With DFT-LDA, we obtain for RbHfBr3 (P6_3/mmc) a lowest optical phonon frequency at Γ (imaginary shown as negative) of -34.58 1/cm.
Calculations on LiMgPdSn-type CrFeCoGe with MACE-MPA-0 (machine-learned potential) yield a bulk elastic modulus of 182 GPa.
Measurements on O2 (solid) find a refractive index of 1.25 (4 K). Calculations on oxygen (O) (P4_2/mnm) with SOGGA yield a lowest photon energy hν with α ≥ 10 μm⁻¹ of 6.515 eV, an optical reflectance for 589 nm light of 2.511 %, a real part of the complex refractive index at 589 nm of 1.377, an optical extinction coefficient at a wavelength of 589 nm of 0.000, a real part of the complex refractive index at 193 nm of 1.955 and an optical extinction coefficient at a wavelength of 193 nm of 0.074.
With HSE, we obtain for Sc2Pd2Ge3 (Cmcm) (remark: doubtful: it includes the strain energy of another functional's geometry) a formation energy per atom of -0.86 eV atom⁻¹.
With PET-OMAD-S (machine-learned potential), we obtain for La2Cu2PbSn (P-6m2) a Hill-averaged shear modulus G_H of 31.68 GPa, a VRH Young's modulus of 82.00 GPa, an elastic stiffness coefficient c11 of 127.6 GPa, an elastic stiffness coefficient c12 of 61.10 GPa, an elastic stiffness coefficient c13 of 46.47 GPa and an elastic stiffness coefficient c33 of 70.16 GPa.
With LAK, we obtain for GaBAl3O8 (Cm) (remark: doubtful: it includes the strain energy of another functional's geometry) a formation energy per atom of -2.67 eV atom⁻¹.
As measured, BaSnO3 (cubic perovskite, Pm-3m) has a bulk modulus of 178 GPa (powder, high-pressure x-ray diffraction). With PET-OMAD-S (machine-learned potential), we obtain for cubic barium metastannate (Pm-3m) (pressurized to 2 GPa) a bulk elastic modulus of 158 GPa.
With rev-vdW-DF2, we obtain for TaTi3Se6Te2 (P-6m2) a mean density of states in a window of roughly ±0.4 eV centred on E_F of 0.697 states/eV per atom.
With mTASK, we obtain for Lu3O4I (P4/mmm) a hole eff. mass (directional harmonic avg.) of 1.145 m_0.
With PBEsol+DMFT, we obtain for NbCo2Sn (Fm-3m) a long-time d-shell moment in the paramagnet (maximum over sites) of 0.597 μB, an instantaneous d-shell moment (maximum over sites) of 1.706 μB and an effective mass enhancement of 1.937.
Calculations on RePd2Co (I4/mmm) with r²SCAN yield a lowest optical phonon frequency at Γ (imaginary shown as negative) of -50.11 1/cm.
With r²SCAN, we obtain for MgHg2Hf3Ti3Ag3 (Cmm2) (uniaxial strain ε = +1% along [010]) a longest Mg–X distance (X = first-shell neighbor) of 3.115 angstrom and an average Poisson strain of -0.381 %.
In experiments on CdSe (hexagonal, P63mc), the band gap is 1.75 eV. With HSE06+D3(BJ), we obtain for cadmium(II) selenide (CdSe) (Fm-3m) (remark: doubtful) a theoretical direct band gap of 2.112 eV.
With GGA-PBEsol, we obtain for Hf4Fe3Pt (Pmmm) a formation energy per atom of -0.49 eV atom⁻¹.
With GGA-PBEsol, we obtain for TiCo5 (F-43m) (+2.25% biaxial strain in the (001) plane) (remark: doubtful) a V/N of 11.6 Å³ per atom.
When CClN (Pmmn) is measured, the volume is 21.63 Å³/atom (diffraction). Calculations on CClN (I4mm) with r²SCAN+D3(BJ) yield a V/N of 23.4 Å³ per atom.
With M05-2X, we obtain for CsNbI5Cl (P1) (using the RbNbI5Cl cell parameters) a theoretical E_g of 3.71 eV.
Calculations on C2I4O2Pt2 (C2/c) (-2.25% biaxial strain parallel to (001), zero out-of-plane strain) with r²SCAN (remark: doubtful) yield a hole eff. mass (directional harmonic avg.) of 2.047 m_0.
Calculations on CaMnF6 (P312) with MACE-MPA-0 (machine-learned potential) yield an elastic stiffness coefficient c44 of 34.59 GPa, a ν_VRH of 0.282, a polycrystalline longitudinal sound velocity of 5.016 km s⁻¹, a v_t (polycrystal) of 2.765 km s⁻¹ and a Debye temperature from elastic wave velocities of 376.2 K.
Calculations on La2CuIrAs2O2 (P-4m2) (under biaxial strain of -1.5% in the (001) plane) with r²SCAN yield a lattice strain Δd/d_0 of the (001) planes of 1.933 %.
With r²SCAN, we obtain for TaCu5 (Cmmm) a formation energy per atom of 0.16 eV atom⁻¹.
With DFT-LDA, we obtain for Ni7Si (Fm-3m) (uniaxial strain ε = +2.4% along [111]) a magnetic moment of 0.27 μB per atom.
With PET-OMat-S (machine-learned potential), we obtain for MgCuMo2O8 (P2) (remark: without LO-TO splitting) a highest Γ-point phonon frequency of 795 1/cm.
With SCAN0, we obtain for NaLi2Rh3Se6 (R-3) a theoretical direct band gap of 2.451 eV.